Computed values

formula, space group, case, functional, remark, result, expt.
orthorhombic PdSe2, Pbca, -, optB86b-vdW, -, formation enthalpy -0.3 eV/atom, -
sellaite (MgF2), -, -, HSE06, -, volume 11 A^3/atom, volume = 10.73 Å³/atom (diffraction)
pyrite-type NiS2, -, -, revPBE+D3, D3 may have made this false, effective isotropic shear modulus μ 60.4 GPa; orientation-averaged Young's modulus 154 GPa; ν_iso 0.271; C11 190 GPa; C12 73.3 GPa; C13 73.3 GPa, -
Pt, #225, -, optB86b-vdW, -, bulk modulus B_0 267 GPa, bulk modulus = 277 GPa (298 K)
chalcopyrite CuAlTe2, -, geometry: r2SCAN-rVV10, r²SCAN0, -, computed direct band gap 3.14 eV, band gap = 2.06 eV
RuIn3, #136, -, optB86b-vdW, -, cell parameter a 7.032 Å; c-axis length 7.287 Å, "a = 6.995, c = 7.236 Å (powder X-ray diffraction)"
EuVO4, #141, -, RPBE, -, cell parameter a 7.442 Å; c-axis length 6.475 Å, "a = 7.19, c = 6.33 Å (ZrSiO4 type)"
V6O13, #12, -, r2SCAN, -, formation enthalpy -2.6 eV/atom, "formation enthalpy = -4440.5 kJ/mol, or -2.4223 eV/atom (298 K)"
HgCr2S4, #227, -, "r²SCAN, corrected for spin-orbit coupling", -, formation enthalpy -0.9 eV/atom, -
UO, #225, -, r²SCANh, -, volume 15 A^3/atom, volume = 14.89 Å³/atom (diffraction)
Sm4GaSbS9, #41, -, HSEsol, -, volume 22 A^3/atom, "volume = 22.52 Å³/atom (293 K, diffraction)"
Re2O7, #19, -, HSEsol, -, computed electronic band gap 4.3 eV, -